rhombohedral neptunyl(VI) fluoride (R3̄m)
functional: PET-OMat-S+D3(BJ) (machine-learned potential)
atomic volume: 16.0 Å³/atom

monoclinic MgHgZnCdS₄ (Cm)
functional: MS-B86bl
atomic volume: 23.8 Å³/atom

Cu2Te (Cmcm)
functional: rVV10
atomic volume: 20.3 Å³/atom

Sn3Ge3Si4 (Imm2)
functional: r²SCAN
atomic volume: 25.0 Å³/atom

tetragonal Hf₂Ta₂NbC₅ (I4/mmm)
functional: r²SCAN
atomic volume: 11.6 Å³/atom

cubic LaNiBi (F4̄3m)
functional: r2SCAN+rVV10
atomic volume: 24.7 Å³/atom

triclinic Zn₂Sn₂BiAsSb₂ (P1)
functional: GGA-PBEsol
atomic volume: 30.0 Å³/atom

orthorhombic La₂Al₄Sn₃Si (Amm2)
functional: HSE06
atomic volume: 23.6 Å³/atom

Cd2Mg2STe3 (Cm)
functional: r²SCAN
atomic volume: 31.6 Å³/atom

Y3RuIn3Ge2 (P-62m)
functional: PET-OMAD-S (machine-learned potential)
atomic volume: 21.5 Å³/atom

MgSc2B6 (P6/mmm)
functional: r²SCAN
atomic volume: 9.9 Å³/atom

orthorhombic V₃Cr (Immm)
functional: GGA-PBEsol
atomic volume: 12.4 Å³/atom

orthorhombic BaNi₂Si (Pmmn)
functional: r²SCAN
atomic volume: 19.8 Å³/atom

trigonal Au₃Ag₃In₂ (P3m1)
functional: GGA-PBEsol
atomic volume: 18.6 Å³/atom

rhombohedral potassium hexafluorobromate (R3̄m)
functional: r²SCAN
atomic volume: 15.1 Å³/atom

FeRu2B3 (R32)
functional: r²SCAN
atomic volume: 9.4 Å³/atom

CaTi2O4 (Cmcm)
functional: HISS
atomic volume: 10.6 Å³/atom
experiment: volume = 10.87 Å³/atom (diffraction)

tetragonal V₅Al₃ (I4̄m2)
functional: r²SCAN
atomic volume: 13.9 Å³/atom

tetragonal LaNi₂BiSb (P4/nmm)
functional: GGA-PBEsol
atomic volume: 20.6 Å³/atom

orthorhombic Sr₂Au₂Sb (Immm)
functional: r²SCAN
atomic volume: 27.6 Å³/atom

tetragonal Al₅P₂Sb₃ (I4̄m2)
functional: GGA-PBEsol
atomic volume: 25.4 Å³/atom

monoclinic W₂SeTe₃ (Cm)
functional: rVV10
atomic volume: 25.4 Å³/atom

tetragonal Pd₄Ni₅ (I4/mmm)
functional: r²SCAN
atomic volume: 12.6 Å³/atom

orthorhombic Hf₃Ti₃Si₄ (Amm2)
functional: r²SCAN
atomic volume: 16.5 Å³/atom

orthorhombic Co₂InSn₂Pb (Cmmm)
functional: r2SCAN+rVV10
atomic volume: 18.4 Å³/atom

rhombohedral BaVO₃ (R3̄m)
functional: r²SCAN
atomic volume: 12.2 Å³/atom

CaRu2BSnSi (P4mm)
functional: PET-OMat-S (machine-learned potential)
atomic volume: 16.9 Å³/atom

monoclinic ScWN₃ (P2₁/m)
functional: HSE06
atomic volume: 13.9 Å³/atom

trigonal In₄GaB₃Sb₈ (P3m1)
functional: MS-B86bl
remark: doubtful: the cell isn't fully relaxed
atomic volume: 27.6 Å³/atom

Al4B2N2As3P (P1)
functional: r²SCAN
atomic volume: 14.9 Å³/atom

hexagonal ScNbN₂ (P6₃/mmc)
functional: GGA-PBEsol
atomic volume: 10.6 Å³/atom

orthorhombic RuRhAl₄ (Cmmm)
functional: BEEF-vdW
atomic volume: 14.2 Å³/atom